compound & symmetry & system & functional & remark & result & expt. \\
\hline
cubic perovskite YAlO$_3$ & Pm$\bar{3}$m, no. 221 & - & PBEsol & - & K$_0$ 214 GPa & YAlO3 (Pnma): bulk modulus 192 GPa \\
PdNiGe4 & R-3m & - & LDA & - & calculated E$_g$ 0.00 eV & - \\
ordered ScGa$_{0.5}$Al$_{0.5}$O$_3$ & Cm, no. 8 & -1.5% axial strain in the [100] direction & PBEsol & - & lattice parameter along the a axis 11.59 Å; lattice constant b 3.058 Å; lattice constant c 6.389 Å; theoretical density 4.319 g/cm^3; average nearest-neighbor distance ⟨d$_{NN}$⟩ 1.921 Å; shortest Al nearest-neighbour distance 1.894 Å & - \\
Ni2Al & P-3m1 & +3% uniaxial strain along [11-20] & LDA & - & volume 10.9 Å^3/atom & - \\
Mn & I4/mmm, no. 139 & - & WC & - & N(E) within ~0.4 eV of E$_F$ 1.283 states/eV per atom; largest atomic spin magnetic moment 1.776 Bohr magnetons & Mn (I-43m): ordered moment 0.2 μB (for Mn) \\
ordered Hf$_{0.5}$Zr$_{0.25}$Ti$_{0.25}$O$_2$ & I$\bar{4}$2m, no. 121 & +1% axial strain in the [110] direction & PBEsol & - & harmonic average of the effective mass of holes over crystal directions 1.553 m_0; strain energy -0.171 meV per atom; σ$_{uniaxial}$ (tensile > 0) -0.383 GPa & - \\
ScBa$_2$NbO$_6$ & P4/mmm, no. 123 & biaxial ε$_∥$ = +4.5%, (001) plane & r²SCAN & - & calculated E$_g$ 0.88 eV & - \\
KLi$_6$BiO$_6$ & R$\bar{3}$m, no. 166 & - & revPBE+D3(BJ) & - & effective mass of electrons 0.52 m_0 & - \\
Sn3GeO4 & P21 & -1% biaxial strain in the (010) plane & rev-vdW-DF2 & - & lattice parameter along the a axis 3.825 Å; lattice constant b 11.79 Å; lattice constant c 6.346 Å; theoretical density 5.716 g/cm^3; average nearest-neighbor distance ⟨d$_{NN}$⟩ 2.046 Å; shortest Ge nearest-neighbour distance 1.934 Å & - \\
Al & - & +2% biaxial strain parallel to (001), zero out-of-plane strain & PBEsol & - & N(E) within ~0.2 eV of E$_F$ 0.396 states/eV per atom; average Fermi velocity 14.99 10⁵ m/s; mean in-plane stress σ$_∥$ (positive = tensile) 3.578 GPa & - \\
Cd3SSeTe & P3m1 & - & PET-OMat-S (machine-learned potential) & - & lowest optical phonon frequency at Γ (imaginary shown as negative) 26.51 cm-1 & - \\
Ag2Mn3BiO8 & R-3m & - & r²SCAN & - & total magnetic moment per atom 0.71 μ_B/atom & - \\
PbPdHfO4 & I4mm & - & HSE06 & - & calculated direct gap E$_g$,dir 1.602 eV & - \\
W3Ta3PtAg & Pmmm & -2.25% biaxial strain in the (001) plane, other dimensions held & r²SCAN & - & average nearest-neighbor distance ⟨d$_{NN}$⟩ 2.733 Å; shortest Pt nearest-neighbour distance 2.734 Å; maximum distance from Pt to its first-shell neighbors 3.356 Å & - \\
Ga$_3$Al$_3$AsP$_5$ & P1, no. 1 & P = 0.5 GPa & SevenNet-l3i5 (machine-learned potential) & - & volume 21.1 Å^3/atom & - \\
Cs2NaAuCl6 & I4/mmm & -1.2% biaxial strain in the (110) plane & MACE-MPA-0+D3(BJ) (machine-learned potential) & - & volume 29.8 Å^3/atom & - \\
MgVCrO4 & C2/c & - & PBE+U & - & lattice parameter along the a axis 8.512 Å; lattice constant b 8.519 Å; lattice constant c 6.017 Å; lattice angle β of the conventional cell 134.9 ° & - \\
ordered Ge$_{0.8}$Si$_{0.2}$ & C2/m, no. 12 & - & PBEsol & - & E$_f$ 0.01 eV per atom & - \\
PbZnSeTe & P3m1, no. 156 & - & HSE06@PBE & - & calculated E$_g$ 0.97 eV & - \\
NaSi$_5$ & P$\bar{4}$2$_1$m, no. 113 & - & WC & - & calculated E$_g$ 0.00 eV & - \\
Ca$_2$TiSnO$_6$ & Pmm2, no. 25 & P = 16 GPa & PBEsol & doubtful & harmonic average of the effective mass of holes over crystal directions 1.880 m_0 & - \\
BaHfIr$_6$Si$_4$ & P6/mmm, no. 191 & - & PBEsol & - & theoretical density 13.48 g/cm^3; average nearest-neighbor distance ⟨d$_{NN}$⟩ 2.537 Å; lattice parameter along the a axis 5.531 Å; lattice constant c 7.356 Å; ⟨d$_{NN}$⟩ (Hf site, 20-fold coordination) 3.297 Å & - \\
Fe2GaB2 & P63/mmc & - & PBE & - & E$_f$ -0.21 eV per atom & - \\
Ag$_2$CuSn & P$\bar{6}$m2, no. 187 & P = 8 GPa & r²SCAN & - & N(E) within ~0.2 eV of E$_F$ 0.305 states/eV per atom & - \\